Calculated properties

Q: What does r2SCAN+rVV10 with HSE06 band edges give for orthorhombic Bi2S3 (100) with a full-Heusler Co2MnGe (110) overlayer (remark: this method failed a lab check: a barrier's change between two metals on one substrate)?
A: The electron barrier is 0.0144 eV and the hole barrier is 1.61 eV.

Task: estimate the r2SCAN+rVV10 with HSE06 band edges result for cubic MgAl2O4 (110) on top of cubic BaSnO3 (110), lattice match 2.
Answer: valence offset (film less substrate) -0.475 eV and conduction offset (film less substrate) 4.21 eV

Task: estimate the DD-RSH-CAM with spin-orbit coupling result for orthorhombic TaIrY2O7 [Imma].
Answer: computed band gap 2.44 eV

Task: estimate the r2SCAN+rVV10 result for cubic KMgF3 (100) grown on orthorhombic Bi2TeO5 (100).
Answer: work of separation 0.770 J/m², shortest distance across 2.18 Å and interface dipole 0.581 eV

Task: estimate the r2SCAN+rVV10 result for Mo (110) deposited on Mo2C (101).
Answer: work of separation 4.62 J/m², work of adhesion (at most twice the metal's surface energy) 4.62 J/m², contact angle 68.2 degrees and spacing 1.60 Å

Task: estimate the HSE06 hybrid DFT result for V2SiO4 [Pmma].
Answer: computed band gap 2.43 eV

Task: estimate the r2SCAN meta-GGA result for the a-HfO2–IrOs interface (remark: a learned potential made the glass; this method failed a lab check: effective work function on HfO₂).
Answer: effective work function 4.50 eV

When Tl2SrO4 (Pnma) is measured, the volume is 14.27 Å³/atom (diffraction).
Task: estimate the r2SCAN meta-GGA result for Tl2SrO4 [Pnma].
Answer: volume 14.5 Å³/atom

Task: estimate the r2SCAN meta-GGA result for amorphous Y0.6Ge0.4O1.7 on 4H-SiC (remark: a learned potential made the glass).
Answer: insulator density 4.71 g/cm³ and insulator's optical permittivity 3.37

Q: What does r2SCAN+rVV10 give for the Sc (0001)/monolayer MoSSe (Se side down) contact (remark: the sheet didn't stay whole)?
A: The unrelaxed work of separation is 2.29 J/m², the spacing is 2.02 Å, the work function of the contact is 3.86 eV and the change of vacuum level on adding the sheet is 1.14 eV.

Task: estimate the r2SCAN+rVV10 with HSE06 band edges result for cubic ZnS (110) with a TiSi2 (021) (Cmcm) overlayer (remark: this method failed a lab check: a barrier's change between two metals on one substrate).
Answer: electron barrier 1.14 eV and hole barrier 2.27 eV

Q: What does HSE06 with spin–orbit coupling give for In0.5Al0.1875Ga0.3125As/In0.1875Al0.8125As on InP(001)?
A: The electron barrier from the first layer into the second is 0.581 eV, the hole barrier from the first layer into the second is 0.242 eV, the computed first layer's gap is 0.931 eV and the computed second layer's gap is 1.75 eV.

Task: estimate the r2SCAN+rVV10 with HSE06 band edges result for cubic RbBr (100) on top of rhombohedral Cs2O (0001).
Answer: valence offset (film less substrate) -4.20 eV and conduction offset (film less substrate) -1.11 eV

Q: What does r2SCAN+rVV10 with HSE06 band edges give for cubic ZnS (110) with a tetragonal FePd (100) overlayer (remark: this method failed a lab check: a barrier's change between two metals on one substrate)?
A: The electron barrier is 1.30 eV and the hole barrier is 2.10 eV.

Q: What does r2SCAN+rVV10 give for cubic ZnTe (110) grown on tetragonal Bi2O2Te (103)?
A: The work of separation is 0.574 J/m², the shortest distance across is 1.97 Å and the interface dipole is 0.612 eV.

Task: estimate the r2SCAN meta-GGA result for a (012) slab of monoclinic Ni5Co3 [P2/m].
Answer: work function 4.98 eV